Calculated properties

- Ga3HfNiZr (space group R3m, rhombohedral): DFT-HSE06 volume 16.0 Å^3/atom
- Ba4Ge4MgZn3 (space group I-42m, tetragonal): DFT-HSE06 volume 27.2 Å^3/atom
- Ta3V2 (space group R-3m, rhombohedral): GAM volume 16.5 Å^3/atom
- CCaNPt (space group P4/nmm, tetragonal): MACE-MPA-0 (machine-learned potential) volume 13.3 Å^3/atom
- Sb2Te5 (space group Fdd2): PET-OMat-S (machine-learned potential) (remark: doubtful: it relaxed to a cell whose proportions differ from the given one's by over 8%) volume 47.4 Å^3/atom
- nine-layer rhombohedral BaO3Ru: BEEF-vdW volume 14.3 Å^3/atom [experiment: volume = 13.78 Å³/atom (diffraction)]
- AlGaIn2Se4 (space group Cm, monoclinic): DFT-r2SCAN volume 27.6 Å^3/atom
- LaAuO2 (space group R-3m), at 4 GPa: TM volume 18.6 Å^3/atom
- AuCNb2 (space group R-3m, rhombohedral): DFT-r2SCAN volume 15.0 Å^3/atom
- Si3Sn (space group Pmmn, orthorhombic), -2.25% (010) biaxial strain: PET-OMat-S (machine-learned potential) volume 23.0 Å^3/atom
- Ag3KSe4Zr (space group P-43m, cubic): DFT-PBEsol volume 28.9 Å^3/atom
- Rb2SiCl6 (space group Fm-3m): DFT (LDA) volume 23.8 Å^3/atom
- Nb (space group R-3m, rhombohedral): DFT-HSE06 volume 17.9 Å^3/atom [experiment: Nb (Im-3m): volume = 18.56 Å³/atom (diffraction)]
- Al3AsInP3 (space group P3m1, trigonal): HISS volume 22.1 Å^3/atom
- AgMg6Zn (space group I4/mmm, tetragonal): LAK volume 20.3 Å^3/atom
- cubic SZn: Stillinger-Weber (force field) volume 19.7 Å^3/atom [experiment: volume = 19.84 Å³/atom (diffraction)]
- Al2GaInN4 (space group Pmm2, orthorhombic): PET-MAD-S 1.6 (machine-learned potential) volume 11.8 Å^3/atom
- CaO6Pb2W (space group C2/m, monoclinic): DFT-PBEsol volume 14.0 Å^3/atom
- Ga3InSb4 (space group P-4m2, tetragonal): OFR2 volume 29.6 Å^3/atom
- CoSi (space group Pnma, orthorhombic), -2.4% (001) biaxial strain: optB88-vdW volume 11.4 Å^3/atom
- Ga8P7As (space group F-43m): vdW-DF3-opt2 volume 20.7 Å^3/atom
- AlAuY4Zn2 (space group R-3m, rhombohedral): PET-OMat-S (machine-learned potential) volume 23.2 Å^3/atom
- Mg6NbPb3Ti2 (space group C2/m, monoclinic): DFT-HSE06 volume 20.3 Å^3/atom
- BaO3Sr2 (space group Immm, orthorhombic): DFT-PBEsol volume 19.1 Å^3/atom